## MnAuCsTe$_{2}$ in No. 67
r²SCAN results
remark: not the ground state; without LO-TO splitting
highest Γ-point phonon frequency: 203 cm^-1

## Zn$_{3}$Zr in No. 194
vdW-DF-cx results
remark: doubtful: it includes the strain energy of another functional's geometry
formation energy: -0.3 eV per atom

## Hf$_{3}$SSe$_{2}$Te$_{3}$ in No. 156, -4.5% biaxial (0001) strain at constant perpendicular cell length
MN12-SX results
near-Fermi-level density of states (DOS, window half-width ≈ 0.2 eV): 0.171 states/eV per atom

## Mg3ZnSe4 in I-42m
HSE06 results
calculated direct band gap: 3.294 eV

## Zn$_{2}$Hg$_{2}$SeTe$_{3}$ in No. 115
PBEsol results
G$_{H}$: 17.84 GPa
E$_{VRH}$: 47.68 GPa
stiffness matrix element C11: 75.77 GPa
stiffness matrix element C12: 28.89 GPa
stiffness matrix element C13: 41.13 GPa
stiffness matrix element C33: 62.27 GPa

## CaCN2 in R-3m
DSH results
calculated band gap: 6.1 eV

## Zn$_{3}$MgO$_{4}$ in No. 115
PBEsol results
lowest optical phonon frequency at Γ (imaginary shown as negative): 101.1 cm^-1

## KNaF$_{2}$ in No. 166
r²SCAN results
cell volume per atom: 15 A^3/atom

## Sc2Te in I4/mmm
HISS results
remark: without LO-TO splitting
highest Γ-point phonon frequency: 308 cm^-1

## RhNb$_{3}$ in No. 123
vdW-DF3-opt1 results
cell volume per atom: 17 A^3/atom
measured: RhNb3 (Pm-3n): volume 16.73 Å³/atom (diffraction)

## In$_{4}$NAs$_{3}$ in No. 38, -1.5% biaxial strain parallel to (001)
r²SCAN results
remark: without LO-TO splitting
highest Γ-point phonon frequency: 441 cm^-1

## Bi$_{2}$Sr$_{2}$O$_{7}$ in No. 74, -2.4% [001] uniaxial strain
CHGNet 0.3.0 (machine-learned potential) results
cell volume per atom: 16 A^3/atom

## Mo$_{2}$V$_{3}$ in No. 166, at 6 gigapascals
r²SCAN results
near-Fermi-level density of states (DOS, window half-width ≈ 0.2 eV): 0.782 states/eV per atom

## GaIr$_{2}$Ta in No. 139
r²SCAN+SOC results
formation energy: -0.6 eV per atom

## Tl$_{2}$PBi in No. 122
PBEsol results
near-Fermi-level density of states (DOS, window half-width ≈ 0.4 eV): 0.194 states/eV per atom
highest Gamma-point phonon wavenumber of the calculated cell: 266.2 cm^-1

## Sc3P2Se in Immm, on the lattice of Sc3As2Se
r²SCAN results
near-Fermi-level density of states (DOS, window half-width ≈ 0.2 eV): 0.320 states/eV per atom

## AlZnBa$_{2}$ in No. 123
mBEEF results
near-Fermi-level density of states (DOS, window half-width ≈ 0.2 eV): 0.765 states/eV per atom
mean Fermi velocity ⟨v$_{F}$⟩: 3.657 10⁵ m/s

## Mo$_{3}$WN$_{4}$ in No. 156
PBEsol results
near-Fermi-level density of states (DOS, window half-width ≈ 0.2 eV): 0.673 states/eV per atom
G$_{H}$: 64.83 GPa
E$_{VRH}$: 181.0 GPa
stiffness matrix element C11: 339.6 GPa
stiffness matrix element C12: 205.2 GPa
stiffness matrix element C13: 256.8 GPa

## Ga$_{2}$In$_{3}$Sb$_{5}$ in No. 160
PBEsol results
near-Fermi-level density of states (DOS, window half-width ≈ 0.2 eV): 0.041 states/eV per atom

## ThBaF$_{6}$ in No. 225
PBEsol results
static ε$_{r}$: 5

## Ir$_{3}$Ru$_{3}$MoTa in No. 187
PET-OMAD-S (machine-learned potential) results
remark: without LO-TO splitting
highest Γ-point phonon frequency: 246 cm^-1

## Ni$_{4}$CoMn in No. 25
PBEsol+DMFT results
calculated band gap: 0.0 eV

## Ni$_{5}$Ta in No. 65, -1.5% biaxial strain parallel to (001)
PET-OMat-S (machine-learned potential) results
remark: without LO-TO splitting
highest Γ-point phonon frequency: 276 cm^-1

## YScIn2N4 in C2/m
r²SCAN+D3(BJ)-ATM results
lowest optical phonon frequency at Γ (imaginary shown as negative): 123.0 cm^-1
mean clamped-ion dielectric constant: 8.023
long-wavelength index of refraction (isotropic average): 2.833